Calculated properties

We ran r²SCAN on ordered Cs0.25Li0.75Cl (space group Cmmm, orthorhombic) and found that its relative permittivity εr (electronic contribution, averaged over directions) is 2.684 and its n∞ (orientational average) is 1.638. When Sr3BAsO3 (space group P6_3/mmc, hexagonal) is calculated with r²SCAN+D4, the relative permittivity εr (electronic contribution, averaged over directions) is 4.547, the n∞ (orientational average) is 2.132 and the Δn (ne − no) is -0.089. We ran N12 on Rb2HfBr4I2 (space group C2/m, monoclinic) (-1.2% uniaxial strain along [010]) and found that its relative permittivity εr (electronic contribution, averaged over directions) is 3.470 and its n∞ (orientational average) is 1.863. When GeO2 (space group I-42d, tetragonal) is calculated with r²SCAN, the relative permittivity εr (electronic contribution, averaged over directions) is 2.624, the n∞ (orientational average) is 1.620 and the Δn (ne − no) is 0.009. Measurements on GeO2 (P42/mnm) find an electronic permittivity of 4.4 (along c). Measurements on GeO2 (amorphous) find a refractive index of 1.607 (at 589 nm). Measurements on GeO2 (hexagonal, P3121) find a size of the birefringence of 0.04. When zincblende ZnS is calculated with LDA, the relative permittivity εr (electronic contribution, averaged over directions) is 6.160, the n∞ (orientational average) is 2.482 and the Δn (ne − no) is 0.000. Experiment gives it an electronic permittivity of 5.2 (sphalerite) and a refractive index of 2.4 (cubic, at 632 nm, 298 K). Experiment gives ZnS (wurtzite, P63mc) a size of the birefringence of 0.004 (single crystal, at 1400 nm). We ran GGA-PBEsol on Ba2SrPbTe2S2 (space group P2/m, monoclinic) and found that its relative permittivity εr (electronic contribution, averaged over directions) is 7.322 and its n∞ (orientational average) is 2.706. We ran r²SCAN+D3(BJ)-ATM on ordered In0.25Al0.75P0.5As0.5 (space group R3m, rhombohedral) and found that its relative permittivity εr (electronic contribution, averaged over directions) is 8.297, its n∞ (orientational average) is 2.880 and its Δn (ne − no) is 0.025. When enargite-type Cu3PS4 (+1.6% biaxial strain in the (001) plane) is calculated with r²SCAN+D4, the relative permittivity εr (electronic contribution, averaged over directions) is 8.639 and the n∞ (orientational average) is 2.939.